| formula | space group | case | experimental value | method | remark | result |
|---|---|---|---|---|---|---|
| trigonal Co<sub>3</sub>NiPbSi | P3m1 | - | - | PBEsol | - | magnetic moment 0.37 μB per atom |
| cubic strontium hafnium selenide (SrHfSe<sub>3</sub>) | Pm-3m | - | - | PBEsol | without LO-TO splitting | highest zone-center phonon 229 cm⁻¹ |
| rutile SnO2 | P42/mnm | - | shear modulus = 101.8 GPa (single crystal, average of measured elastic constants), Young's modulus = 263 GPa (298 K), C11 = 262 GPa (single crystal, ultrasonic pulse superposition), C12 = 177.2 GPa (single crystal), C13 = 155.5 GPa (single crystal) | PBE | - | shear modulus (Hill average) 84.00 GPa; Young's modulus (Hill average) 216.6 GPa; elastic constant C11 208.8 GPa; elastic constant C12 139.8 GPa; elastic constant C13 127.2 GPa |
| orthorhombic ReW | Cmmm | - | - | r2SCAN | - | computed band gap 0.00 eV |
| rhombohedral Co<sub>3</sub>CuNi | R3m | -1.6% uniaxial strain along [0001] | - | PBE | - | magnetic moment 1.09 μB per atom |
| Al<sub>2</sub>GaIn<sub>3</sub>Se<sub>6</sub> | - | 2D sheet, +0.75% biaxial strain in its plane | - | PBEsol | - | computed smallest direct gap 1.722 eV |
| rhombohedral GeMg<sub>2</sub>O<sub>6</sub>Ti | R3 | - | - | PBE | - | computed smallest direct gap 3.241 eV |
| hexagonal BiLi<sub>6</sub>P | P-6m2 | -1.5% biaxial strain in the (0001) plane | - | SCAN | - | computed band gap 0.33 eV |
| CdCo5O6 | P3m1 | at 8 GPa | - | PBE | - | volume 11.7 Å³ per atom |
| AuCuSn2 | P-3m1 | - | - | PET-OMAD-S (machine-learned potential) | - | formation energy -0.15 eV per atom |
| hexagonal bismuth diselenide (BiSe<sub>2</sub>) | P6<sub>3</sub>/mmc | - | - | PBE+D3(BJ) | - | formation energy -0.06 eV per atom |
| tetragonal Ge<sub>5</sub>Si<sub>4</sub>Sn | I-4 | - | - | AM05+SOC | doubtful: it includes the strain energy of another functional's geometry | formation energy 0.04 eV per atom |
| SrHfRu2Ge2 | Pmn21 | - | - | PBE | - | lattice constant a 4.429 Å; lattice constant b 7.405 Å; lattice constant c 7.128 Å; density 8.716 g/cm³; mean distance to the nearest neighbour 2.612 Å; shortest distance from Ru to its first shell of neighbours 2.495 Å |
| rhombohedral Si<sub>3</sub>Sn | R-3m | - | - | GFN1-xTB (tight binding) | - | elastic constant C44 33.06 GPa; Poisson's ratio (Hill average) 0.324; Vickers hardness (empirical estimate) 4.935 GPa; longitudinal speed of sound in a polycrystal 5.985 km/s; transverse speed of sound in a polycrystal 3.053 km/s; elastic Debye temperature 352.9 K |
| In<sub>2</sub>SSe | - | 2D sheet | - | PBEsol | - | lattice constant a 3.919 Å; mean distance to the nearest neighbour 2.580 Å; height between the outermost atoms 5.248 Å; shortest distance from In to its first shell of neighbours 2.536 Å; longest distance from In to its first shell of neighbours 2.775 Å |
| CsCl-type MgPd | - | - | - | LDA | - | density of states within about 0.2 eV of the Fermi level 0.421 states/eV per atom |
| orthorhombic C<sub>2</sub>NbTa | Ama2 | - | - | PBE | - | density of states within about 0.4 eV of the Fermi level 0.728 states/eV per atom |
| orthorhombic O<sub>8</sub>SiSn<sub>3</sub> | Immm | - | - | LDA | - | computed smallest direct gap 1.165 eV |
| tetragonal CaHgLa<sub>4</sub>Se<sub>8</sub> | I-4 | - | - | PBE+D3(BJ) | - | formation energy -1.85 eV per atom |
| rhombohedral GeSi<sub>4</sub> | R-3m | -0.5% biaxial strain in the (0001) plane | - | PBEsol | - | computed smallest direct gap 1.218 eV |
| monoclinic Ag<sub>2</sub>In | Cm | -2.4% biaxial strain in the (001) plane | - | PBE | - | volume 19.3 Å³ per atom |
| Ti6CN5 | P2/m | +1.5% uniaxial strain along [010] | - | PBEsol | - | volume 9.5 Å³ per atom |
| trigonal C<sub>2</sub>Na<sub>2</sub>Pd | P-3m1 | -2% biaxial strain in the (0001) plane | - | PBEsol | doubtful | hole mass (harmonic mean over directions) 0.759 m_e |
| SnZnS2 | Cm | - | - | PBE+D3(BJ) | - | hole mass (harmonic mean over directions) 0.334 m_e; shear modulus (Hill average) 21.73 GPa; Young's modulus (Hill average) 54.50 GPa; Poisson's ratio (Hill average) 0.254 |
| rhombohedral MgSe<sub>7</sub>Zn<sub>6</sub> | R3m | - | - | PET-MAD-S 1.6+D3(BJ) (machine-learned potential) | - | formation energy -0.94 eV per atom |
| hcp Ru | P63/mmc | - | a = 2.706, c = 4.281 Å (single crystal, 293 K, X-ray diffraction), density = 12.3 g/cm³ (hcp, 300 K) | PBEsol | - | lattice constant a 2.689 Å; lattice constant c 4.250 Å; density 12.61 g/cm³; mean distance to the nearest neighbour 2.632 Å; shortest distance from Ru to its first shell of neighbours 2.632 Å; longest distance from Ru to its first shell of neighbours 2.689 Å |
| Al3InP4 | P-43m | +1% biaxial strain in the (001) plane | - | r²SCAN+D3(BJ) | - | computed band gap 1.94 eV |
| monoclinic BrCl<sub>3</sub>Li<sub>4</sub> | C2/m | +3% biaxial strain in the (001) plane | - | HSE06@PBE | - | computed smallest direct gap 6.669 eV |
| alpha-AuF<sub>6</sub>O<sub>2</sub> | - | at 1.5 GPa | - | r²SCAN+D3(BJ) | - | longest distance from O to its first shell of neighbours 1.164 Å; change in volume -5.051 % |
| tetragonal Ge<sub>3</sub>PtSe<sub>3</sub>Te | P4/mmm | - | - | MACE-MPA-0 (machine-learned potential) | - | shear modulus (Hill average) 34.19 GPa; Young's modulus (Hill average) 88.49 GPa; elastic constant C11 176.1 GPa; elastic constant C12 14.22 GPa; elastic constant C13 20.73 GPa; elastic constant C33 180.7 GPa |
| tetragonal Al<sub>3</sub>RuTi<sub>2</sub> | I-4m2 | -1.2% biaxial strain in the (001) plane | - | r2SCAN | - | density of states within about 0.4 eV of the Fermi level 0.484 states/eV per atom |
| tetragonal CdHgO<sub>2</sub> | P4/mmm | +1.5% uniaxial strain along [100] | unstrained CdHgO2 (C2/m): volume = 15.04 Å³/atom (diffraction) | SevenNet-l3i5 (machine-learned potential) | - | volume 14.4 Å³ per atom |